## (100) α-vanadia surface (No. 59), 8.8 Å thick film
vdW-DF3-opt2 results
CBM depth below vacuum: 5.90 eV
experimental value: V2O5 (Pmmn): electron affinity = 6.46 eV

## TaNbP2 (Pc), (010) surface, 4.7 Å film
hybrid DFT (HSE06) results
remark: doubtful
work function: 4.57 eV

## InGaS3 (No. 9)
WC results
remark: doubtful: it includes the strain energy of another functional's geometry
alloy formation enthalpy from the Cc parent compounds Ga2S3 and In2S3: 15.31 meV per atom

## IrPt7 (No. 225), neutral Pt-on-Ir antisite defect (PtIr), 32-site supercell, μ_Ir at the Ir-rich limit
rMS-RPBEl results
remark: doubtful: it includes the strain energy of another functional's geometry
E_form: -0.57 eV

## BaPd2Al (No. 166), substitutional Zn impurity at the Al site (ZnAl), 1 out of 8
DFT (r2SCAN) results
substitution energy E_sub: 0.58 eV

## (010) NbW2Mo3 surface (No. 65), 19.0 Å thick film
HISS results
remark: doubtful: it includes the strain energy of another functional's geometry
surface energy per unit area: 4.82 J m-2

## kyanite (Al2SiO5) (P-1), Ir substituting for Al (site 1 of 4), 1 in 8
vdW-DF2 results
remark: doubtful: it includes the strain energy of another functional's geometry
substitution energy E_sub: 7.85 eV

## ordered W0.25Mo0.75S1.75Te0.25 (No. 6), neutral interstitial Te (Te_i), pure-element reservoirs, 24-atom supercell
r2SCAN+D3(BJ) results
remark: doubtful: the cells may differ in a second way, such as a distortion that only some of them made, so their differences needn't come from the stated change
E_form: 2.94 eV

## Y3Ru2Ge4 (C2/m), (010) surface, 4.3 Å film
DFT (r2SCAN) results
nearest-neighbor distance averaged over all atoms: 2.539 Å
film thickness (nucleus to nucleus): 2.520 Å
minimum interatomic distance: 2.386 Å

## Ga7P6As (Cm), neutral P vacancy (site 6 of 6), 28-atom cell, from the pure elements
DFT (PBEsol) results
remark: doubtful: it relaxed to a cell whose proportions differ from the given one's by over 8%
E_form: 3.23 eV

## delafossite silver indium oxide (No. 166), substitutional Hg impurity at the In site (HgIn), 1 out of 7
N12 results
maximum local spin moment: 0.060 Bohr magnetons

## GeSi6C (No. 38), substitutional Sn impurity at the Si site (SnSi) (next to 1 C), 1 out of 24
PET-OMAD-S (machine-learned potential) results
substitution energy E_sub: 0.79 eV

## KBiSe2 (R3m), (11-20) surface, 6.3 Å film
hybrid DFT (HSE06) results
calculated lowest direct bandgap: 1.821 eV
experimental value: bulk KBiSe2 (alloy, Fm-3m): band gap = 0.84 eV (diffuse reflectance)

## Zr4Sn (Imma)
LDA (VWN) results
electronic density of states near the Fermi level (within about 0.4 eV): 1.197 states/eV per atom

## (010) Ba2GaSnAs surface (No. 11), 6.9 Å thick film
DFT (r2SCAN) results
IP: 3.40 eV

## WCr4Al (F-43m), Mn substituting for Cr, 1 in 16
rMS-RPBEl results
remark: doubtful: it includes the strain energy of another functional's geometry
substitution energy E_sub: -0.08 eV

## Pt2ZnSi2 (No. 12)
hybrid DFT (HSE06) results
incompressibility: 161 GPa

## Bi2AsS2 (No. 12)
DFT (r2SCAN) results
calculated VBM–CBM gap: 0.53 eV

## hafnium mononitride (No. 189)
DFT (r2SCAN) results
electronic density of states near the Fermi level (within about 0.4 eV): 0.472 states/eV per atom

## (001) Mn2Fe5 surface (No. 2), 12.3 Å thick film
DFT (r2SCAN) results
work function: 3.89 eV

## CrHfCN (No. 8)
DFT (r2SCAN) results
calculated ε(lowest unoccupied) − ε(highest occupied): 0.000 eV

## Cs2Al2As2O9 (No. 2), substitutional Si impurity at the As site (SiAs), 1 out of 4
DFT (r2SCAN) results
cell spin magnetic moment: 1 Bohr magnetons
maximum local spin moment: 0.665 Bohr magnetons

## Y3Ru3Ga8 (No. 12), neutral Y vacancy (VY) (12-fold site), 28-atom supercell
DFT (r2SCAN) results
electronic density of states near the Fermi level (within about 0.4 eV): 0.553 states/eV per atom

## (010) ScIn2N3 surface (No. 71), 9.3 Å thick film
HSEsol results
IP: 4.61 eV

## V2Ru3Fe3 (No. 160), substitutional Os impurity at the Fe site (Os_Fe) (next to 1 Fe, 7 Ru and 6 V), 1 out of 12
DFT (r2SCAN) results
remark: doubtful
electronic density of states near the Fermi level (within about 0.4 eV): 0.647 states/eV per atom
spin polarisation in the vicinity of the Fermi level: -6.95 %
cell spin magnetic moment: 36.72 Bohr magnetons
maximum local spin moment: 3.282 Bohr magnetons

## Ba4PtO6 (No. 167), neutral O vacancy (VO), 44-atom supercell
GW (G0W0 from r2SCAN) results
calculated max. energy gap near EF: 2.718 eV
calculated ε(lowest unoccupied) − ε(highest occupied): 2.718 eV

## BaAg2SnS2Se2 (No. 5), substitutional Te impurity at the Se site (TeSe), 1 out of 8
r2SCAN+SOC results
remark: doubtful: it includes the strain energy of another functional's geometry
substitution energy E_sub: 0.61 eV

## beta-cobalt metal
DFT (PBEsol) results
V/N: 10.4 Å^3/atom
experimental value: volume = 11.13 Å³/atom (diffraction)

## Nb5Ga3, (101)-cut slab, approximately 11 Å thick, with Ta on the outermost Nb sites
DFT (PBEsol) results
work function: 4.20 eV

## ordered NbTe0.5Se0.5S (No. 6)
rVV10 results
V/N: 22.5 Å^3/atom

## MgZn5SeTe5 (P3m1), neutral Zn interstitial, 36-atom cell
DFT (PBEsol) results
calculated max. energy gap near EF: 1.107 eV
calculated ε(lowest unoccupied) − ε(highest occupied): 1.107 eV

## Ag2CuSnSe4 (I-4)
MACE-MPA-0 (machine-learned potential) results
GH: 11.15 GPa
VRH-averaged elastic modulus E: 30.91 GPa
elastic modulus C11: 53.90 GPa
elastic modulus C12: 43.41 GPa
elastic modulus C13: 40.37 GPa
elastic modulus C33: 51.81 GPa